DFT results

Crystal	Symmetry	System	Theory	Calculated direct band gap [eV]	lab value
2H-GeC	-	-	B3LYP	4.737	-
Na₂Se	Fm3̄m, cubic	in the unit cell of Na₂S	GW (G0W0 from PBEsol)	4.002	-
Al2InN3	P-3m1	-	GW (G0W0 from PBE)	4.102	-
cubic BAs	F4̄3m, cubic	+2.4% axial strain in the [111] direction	GW (G0W0 from PBE)	3.651	unstrained BAs (zinc blende, F-43m): smallest direct gap 4.12 eV (300 K, spectroscopic ellipsometry)
wurtzite BeO	P63mc	-	HSE06@PBE	9.507	band gap 10.6 eV (wurtzite)
layered α-LiAlO₂	-	-4.5% axial strain in the [0001] direction	RPBE	6.660	-
RbLaS₂	R3̄m, rhombohedral	-	HSE	3.604	-
GeS₂-II	-	-	r²SCAN	3.148	-
HgF2	Fm-3m	-1.6% uniaxial strain along [111]	HSE06@PBE	2.897	-
2H-SiC	P63mc	+2.4% uniaxial strain along [0001]	GW (G0W0 from PBE)	5.134	unstrained SiC (cubic, F-43m): smallest direct gap 6.0 eV (300 K)
zinc-blende AlP	F4̄3m, cubic	(001) in-plane biaxial strain of +2%	PBE0	4.618	unstrained AlP (F-43m): smallest direct gap 3.6 eV (298 K, at zone centre)
B₂AsSb	R3m, rhombohedral	+3% axial strain in the [0001] direction	GGA-PBEsol	1.527	-
GeSi3	P3m1	-1.5% uniaxial strain along [0001]	GGA-PBEsol	0.496	-
wurtzite InN	P63mc	at 10 GPa	HSE06+D3(BJ)	1.007	InN (wurtzite, P63mc) at ambient pressure: band gap 0.7 eV (298 K, approximate)
Rb₃NbO₈	I4̄2m, tetragonal	-	LDA	2.968	-
ordered Ga₀.₅Al₀.₅N	R3m, rhombohedral	at p = 3 GPa	GW (G0W0 from PBEsol)	4.238	-